DFT results

With MS2, we obtain for ScNi2Si2 in I4/mmm a density of states within about 0.2 eV of the Fermi level of 0.690 states/eV per atom.
With rVV10, we obtain for 1T-chromium diselenide (+2% uniaxial strain parallel to [11-20]) a magnetic moment of 0.75 μB/atom.
With r2SCAN, we obtain for InAlO3 in R32 (+0.75% uniaxial strain parallel to [0001]) a calculated smallest direct gap of 3.547 eV.
With PBE, we obtain for a nanosheet of molybdenum(IV) selenide (keeping the MoS2 lattice) (remark: without LO-TO splitting) a highest zone-center phonon of 353 cm-1.
Calculations on HgCdSSe in P3m1 with r2SCAN+D3(BJ) yield an electron effective mass of 0.04 m_e.
With PET-OMat-S+D3(BJ) (machine-learned potential), we obtain for GeSi4C5 in I-4m2 (-2.4% uniaxial strain parallel to [110]) a volume of 10.5 Å³/atom.
Calculations on Ge3C in P-6m2 with LDA yield a formation energy of 0.60 eV/atom.
With MACE-MPA-0+D3(BJ) (machine-learned potential), we obtain for SnSi3O8 in P3m1 a volume of 19.6 Å³/atom.
With LDA, we obtain for Ti2Se3Te in P3m1 (-0.5% biaxial strain in the (0001) plane) a volume of 22.0 Å³/atom.
With optB88-vdW, we obtain for MoNbSe4 in P-6m2 a density of states within about 0.2 eV of the Fermi level of 0.481 states/eV per atom.
With r2SCAN, we obtain for Sr2Ca2As2O in Imm2 (keeping the Sr2Ca2Sb2O lattice) a lowest optical phonon at the zone centre (negative if imaginary) of 49.60 cm⁻¹.
With PBEsol, we obtain for Ag5CuSn2 in Pmm2 a density of states within about 0.2 eV of the Fermi level of 0.288 states/eV per atom.
Measurements on WO2 (P21/c) find a volume of 11.09 Å³/atom (diffraction). With vdW-DF-cx, we obtain for rutile tungsten(IV) oxide a volume of 11.1 Å³/atom.
With MACE-MPA-0 (machine-learned potential), we obtain for TiOSe in F-43m (keeping the ZrOSe lattice) (remark: without LO-TO splitting) a highest zone-center phonon of 233 cm-1.
With PBE, we obtain for Ca2LaTaO6 in I4/m a volume of 14.8 Å³/atom.
With PBE, we obtain for a nanosheet of HfSTe (biaxial in-plane strain ε = -0.5%) a work function of 4.68 eV.
With PET-OMat-S (machine-learned potential), we obtain for Ta2NbSi6 in C222 a formation energy of -0.49 eV/atom.
Calculations on Cd2Zn2S3Se in P3m1 (+1.5% uniaxial strain along [0001], other dimensions held) with PBEsol yield an energy relative to the unstrained cell of 1.547 meV/atom and a uniaxial stress, positive in tension of 1.766 GPa.
Calculations on HfSi5N8 in I-4 with rev-vdW-DF2 yield a volume of 10.6 Å³/atom.
With TPSS, we obtain for NiZnSn2 in P-3m1 a density of states at the Fermi level of 0.381 states/eV per atom and a mean Fermi velocity of 9.118 10⁵ m/s.
With PBE, we obtain for ZrSnS4 in P-4m2 (remark: doubtful) a density of states within about 0.2 eV of the Fermi level of 0.108 states/eV per atom.
Calculations on Nb3VC2N2 in R3m with PET-OMAD-S (machine-learned potential) yield an elastic constant C44 of 144.7 GPa, a Poisson's ratio (Hill average) of 0.307, a longitudinal speed of sound in a polycrystal of 7.707 km/s, a transverse speed of sound in a polycrystal of 4.068 km/s and an elastic Debye temperature of 622.7 K.
Calculations on MgSiSb2 in R3m with LDA yield a calculated band gap of 0.00 eV.
With r2SCAN, we obtain for a nanosheet of W2MoS3Se3 (uniaxial strain εyy = +2.4%, y in-plane and ⊥ shortest lattice vector) (remark: doubtful) an ionization potential of 5.54 eV.